Computed values

compound & symmetry & system & functional & remark & result & observed \\
\hline
orthorhombic Al$_2$F$_2$O$_4$Sn & Pnma & at T = 300 K & r2SCAN meta-GGA & - & frequency ω at which the normalized cumulative κ$_L$ of 100 nm grains reaches 50% 91 cm^-1; frequency ω at which the normalized cumulative κ$_L$ of 100 nm grains reaches 90% 322 cm^-1 & - \\
trigonal AlCu$_2$O$_4$Sc & P-3m1 & at T = 300 K & r2SCAN meta-GGA & - & median mean free path of heat carriers 48 nm; median phonon group velocity (heat-carrying modes) 4.1 km s⁻¹; median lifetime of heat-carrying phonons 11 ps & - \\
cubic BeO & F-43m & - & r2SCAN meta-GGA & - & effective e$_{33}$ along the optimum direction 0.06 C m⁻²; highest longitudinal piezoelectric charge constant d 0.1 pC/N; max. shear d coefficient 0.2 pC/N; hydrostatic charge coefficient d$_h$ (absolute value) 0.0 pC/N; largest longitudinal open-circuit electric field per unit uniaxial stress 2.3 mV m/N; highest electromechanical coupling constant K² (thickness mode) 0.0 % & - \\
orthorhombic FSSr & Cmce & conduction electrons & r2SCAN + spin-orbit coupling & - & thermopower S with 1e+18 carriers/cm³ at room temperature -751 μV/K; thermopower S with 1e+19 carriers/cm³ at room temperature -553 μV/K; thermopower S with 1e+20 carriers/cm³ at room temperature -354 μV/K; thermopower S with 1e+21 carriers/cm³ at room temperature -150 μV/K & - \\
Fe3GaGe2 & P6/mmm & - & r2SCAN meta-GGA & - & average second-order on-site IFC of Fe atoms 197 N/m; average second-order on-site IFC of Ga atoms 129 N/m; average second-order on-site IFC of Ge atoms 135 N/m & - \\
tetragonal AuCuIn$_2$Te$_4$ & I-4 & - & r2SCAN+rVV10 & - & mean vibrational frequency 108 cm^-1; Debye temperature Θ$_D$ based on the mean phonon frequency ⟨ω⟩ 207 K; largest gap in the vibrational density of states (VDOS) 10 cm^-1; E$_{ZPE}$ 20.1 meV/atom; specific heat capacity at constant volume c$_V$ (T = 298 K) 0.194 J g⁻¹ K⁻¹ & - \\
tetragonal Bi$_4$Ni$_4$Ti$_3$ & I-42m & - & r2SCAN meta-GGA & - & specific heat capacity at constant volume c$_V$ (T = 298 K) 0.212 J g⁻¹ K⁻¹ & - \\
Mg2InSbO6 & R3 & - & r2SCAN meta-GGA & - & root mean square atomic displacement (O, ∥ c, 298 K) 0.074 angstrom; √⟨u_⊥c²⟩ of O at 298 K 0.069 angstrom & - \\
Cs2NaVF6 & C2/m & - & r2SCAN+U & - & formation enthalpy -3.18 eV per atom & - \\
orthorhombic Bi$_2$O$_6$W & Pca2$_1$ & - & r2SCAN meta-GGA & signs depend on the cell's orientation & SHG coefficient d$_{33}$ 8.28 pm/V; SHG coefficient d$_{31}$ 6.19 pm/V; SHG coefficient d$_{32}$ 4.27 pm/V & - \\
trigonal CoO$_5$Zn$_4$ & P3m1 & - & r2SCAN+U and PBEsol+U & - & optical dielectric constant 5.25; phonon contribution to the static permittivity 4.57; refractive index (RI) 2.29; birefringence δ 0.018; below-gap reflectance 0.154; α$_e$ 16.6 Å³ per formula unit & - \\
monoclinic C$_4$H$_8$Cl$_2$GeO$_2$ & C2/c & mobile holes (h⁺) & HSE06 + spin-orbit coupling & - & peak thermoelectric power factor per relaxation time at room temperature 15 ×10¹⁰ W/(m K² s); peak thermoelectric power factor per relaxation time at 600 K 23 ×10¹⁰ W/(m K² s); peak thermoelectric power factor per relaxation time at 900 K 24 ×10¹⁰ W/(m K² s) & - \\
tetragonal FeGe$_3$Pr & I4mm & - & r2SCAN meta-GGA & - & pressure coefficient of the highest-frequency mode 5.1 cm-1/GPa; mode Grüneisen parameter γ of the highest optical phonon 1.46; lowest mode Grüneisen parameter γ$_i$, excluding modes below 50 cm-1 0.9; bulk modulus 85 GPa & - \\
tetragonal AlGaMgO$_4$ & P4$_1$22 & at T = 300 K & r2SCAN meta-GGA & - & a-axis lattice thermal conductivity 27 W/m·K; κ$_{ph}$ ∥ b 27 W/m·K; κ$_{lat}$ (c axis) 29 W/m·K & - \\
ZnRuSbO6 & P42nm & - & r2SCAN and HSE06 & - & effective e$_{33}$ along the optimum direction 0.31 C m⁻²; highest longitudinal piezoelectric charge constant d 0.9 pC/N; max. shear d coefficient 0.9 pC/N; hydrostatic charge coefficient d$_h$ (absolute value) 0.4 pC/N; largest longitudinal open-circuit electric field per unit uniaxial stress 5.3 mV m/N; highest electromechanical coupling constant K² (thickness mode) 0.1 % & - \\
hexagonal ordered Sr$_{0.5}$Ca$_{0.5}$P & P-62m & mobile holes (h⁺) & HSE06 + spin-orbit coupling & - & thermopower S with 1e+18 carriers/cm³ at 900 K 602 μV/K; thermopower S with 1e+19 carriers/cm³ at 900 K 428 μV/K; thermopower S with 1e+20 carriers/cm³ at 900 K 238 μV/K; thermopower S with 1e+21 carriers/cm³ at 900 K 83 μV/K & - \\
trigonal Nd$_2$O$_2$S & P-3m1 & - & r2SCAN meta-GGA & - & mean atomic volume 18.7 Å³/atom & volume = 18.31 Å³/atom (diffraction) \\
wurtzite GaN & P6$_3$mc & - & r2SCAN meta-GGA & - & effective LO phonon energy ħω_LO 91 meV & - \\
rhombohedral Cl$_4$Cs$_6$O & R-3c & - & r2SCAN+rVV10 and r2SCAN & - & frequency of the strongest IR mode 218 cm^-1; IR intensity of the most intense mode 554 km/mol; IR intensity summed over all modes 1908 km/mol; highest infrared-active longitudinal optical mode frequency 263 cm^-1 & - \\
monoclinic C$_5$Nb$_6$ & C2/m & - & r2SCAN meta-GGA & - & energy below which phonons contribute half of the electrical resistivity at 77 K 22 meV & - \\
tetragonal Al$_8$PdSc$_2$ & P4/mmm & - & r2SCAN meta-GGA & - & resistivity temperature coefficient α at room temperature 0.40 % per K; ρ(77 K) 1.1 μΩ-cm; lowest 8 nm nanowire resistivity among the three axes at room temperature 21 μΩ-cm; electronic mean free path λ at room temperature weighted by contribution to the current 14 nm; Drude lifetime τ$_D$ at room temperature 18 fs; κ$_{el}$ at room temperature from the Wiedemann–Franz relation 65 W/m·K & - \\
chalcopyrite BCuS$_2$ & - & Cu 2p core-level photoemission, reference: copper, in space group 225 & r2SCAN meta-GGA & - & electron binding energy with the valence band edge E$_v$ taken as zero 932.61 eV; XPS binding energy shift -0.09 eV; initial-state contribution to the core-level shift -1.10 eV; final-state relaxation component of ΔBE 1.01 eV & - \\
rhombohedral AlAsSZn & R3m & - & r2SCAN meta-GGA & - & frequency of the strongest IR mode 382 cm^-1; IR intensity of the most intense mode 522 km/mol; IR intensity summed over all modes 1384 km/mol; highest infrared-active longitudinal optical mode frequency 454 cm^-1 & - \\
tetragonal BiF$_4$ & I4/mmm & - & r2SCAN+rVV10 & - & mean atomic volume 15.0 Å³/atom & - \\